hexagonal Sc5GaN6 in P-6m2
functional: PET-OMat-S (machine-learned potential)
G_VRH: 70.29 GPa
Young's modulus (Voigt–Reuss–Hill average): 183.5 GPa
Poisson's ratio (Hill): 0.305
longitudinal sound velocity vl (polycrystalline): 7.969 km/s
speed of sound (shear waves, polycrystal): 4.221 km/s
elastic-constant Debye temperature TD: 593.1 K

Ta3Te4 in P63/m
functional: MACE-MPA-0 (machine-learned potential)
elastic constant C44: 51.66 GPa
Poisson's ratio (Hill): 0.258
longitudinal sound velocity vl (polycrystalline): 3.271 km/s
speed of sound (shear waves, polycrystal): 1.869 km/s
elastic-constant Debye temperature TD: 209.2 K

tetragonal Ga2Sc2Mg in P4/mbm, +1% (001) biaxial strain
functional: PET-OMat-S (machine-learned potential)
remark: doubtful: it relaxed to a cell whose proportions differ from the given one's by over 8%
average volume per atom: 20 Å^3/atom
expt.: unstrained Ga2Sc2Mg (P4/mbm): volume 20.07 Å³/atom (293 K, diffraction)

wurtzite GaAs
functional: HSE06 hybrid DFT
computed Eg (direct): 1.424 eV
expt.: GaAs (zincblende, F-43m): band gap 1.43 eV

monoclinic SnHfS3Se in Cm, +1% (001) biaxial strain
functional: PBE+D3(BJ)
strain energy per atom: 1.161 meV/atom
⟨σ∥⟩ (tension positive): 0.861 GPa

Hf2Si3C5 in P3m1
functional: HSE06@PBE
computed Eg (direct): 2.152 eV

Al2Cu in P-3m1, +1% biaxial strain in the (0001) plane
functional: DFT (PBEsol)
minimum optical phonon frequency ω_min at the Γ point (imaginary modes negative): 160.3 cm-1

orthorhombic W2Ti in Fmmm
functional: r2SCAN meta-GGA
average DOS within approximately ±0.2 eV of the Fermi level: 0.923 states/eV per atom
average Fermi velocity: 4.761 10⁵ m/s

InGa3Se3S in P3m1, at 2 GPa
functional: PBE+D3(BJ)
ΔV/V0: -5.442 %

B2 W0.5Mo0.5
functional: EAM (force field)
ΔE (vs. Cmmm phase): 11.30 meV/atom

trigonal ordered Cd0.5Zn0.5Se in P3m1
functional: PBE+D3
computed Eg (direct): 0.677 eV
expt.: Cd0.5Zn0.5Se (alloy, F-43m): band gap 2.1 eV (experimental value quoted from Adachi's 2009 compilation)

rhombohedral CaB2PtO6 in R-3
functional: SevenNet-l3i5 (machine-learned potential)
average volume per atom: 11 Å^3/atom

hcp Mg in P63/mmc
functional: DFT (PBEsol)
remark: without LO-TO splitting
highest optical phonon frequency at Γ: 255 cm-1
expt.: highest zone-centre phonon 7.23 THz (hcp, 290 K, Γ3+ mode, from force-constant fit to measured phonon data)

orthorhombic MoGe2 in Pnma, uniaxial strain ε = +3.6% along [100]
functional: DFT (PBEsol)
lattice parameter a: 6.550 Å
b lattice parameter: 3.396 Å
length of lattice vector c: 8.503 Å
density: 8.469 g cm⁻³
average distance from each atom to its closest neighbor: 2.593 Å
minimum first-shell distance around Mo: 2.560 Å
expt.: MoGe2 (Pnma): a = 6.343, b = 3.451, c = 8.582 Å (diffraction, on the paper's own axes); unstrained MoGe2 (β, MoSi2 type, I4/mmm): density 8.91 g/cm³ (X-ray)

orthorhombic SiO2 in Ima2, +1.5% (100) biaxial strain
functional: DFT (PBE)
remark: doubtful
hole effective mass (harmonic mean over directions): 3.853 m0

tetragonal Mn4Na4PAs3 in P4mm
functional: DFT (PBE)
magnetic moment per atom: 0.0 μ_B/atom

Cs2Pb2Cl3I3 in Pmm2, at 1.5 GPa
functional: DFT (PBE)
lattice parameter a: 5.875 Å
b lattice parameter: 8.344 Å
length of lattice vector c: 8.520 Å
density: 4.641 g cm⁻³
average distance from each atom to its closest neighbor: 3.074 Å
minimum first-shell distance around I: 3.034 Å

hexagonal ordered Sn0.5Ge0.5 in P63mc
functional: r2SCAN meta-GGA
remark: doubtful: it includes the strain energy of another functional's geometry
E_f: 0.0 eV per atom

rhombohedral Fe4NiMgO8 in R3m
functional: LDA+U
remark: not the ground state
magnetic moment per atom: 1.6 μ_B/atom
expt.: Fe4NiMgO8 (alloy, Fd-3m): saturation moment per atom 0.2132 μB (nanostructure, 5 K, SQUID saturation magnetization)

monoclinic ordered Hf0.6Zr0.4S2 in C2/m, uniaxial strain ε = -1% along [010]
functional: PET-OMat-S+D3(BJ) (machine-learned potential)
strain energy per atom: 0.870 meV/atom
uniaxial stress (tension positive): -1.285 GPa

AuAg2Sn in Pmm2, -0.8% biaxial strain in the (010) plane
functional: DFT (PBEsol)
average DOS within approximately ±0.2 eV of the Fermi level: 0.287 states/eV per atom
strain energy per atom: 1.013 meV/atom
⟨σ∥⟩ (tension positive): -1.071 GPa

tetragonal NiPtGeSi in P4mm
functional: DFT (PBE)
minimum optical phonon frequency ω_min at the Γ point (imaginary modes negative): 79.04 cm-1

Sc3InAl2N6 in Cm, -0.75% biaxial strain in the (001) plane
functional: SevenNet-l3i5 (machine-learned potential)
average volume per atom: 11 Å^3/atom

monoclinic Zr3GeO8 in P2/m
functional: DFT (PBE)
remark: without LO-TO splitting
highest optical phonon frequency at Γ: 750 cm-1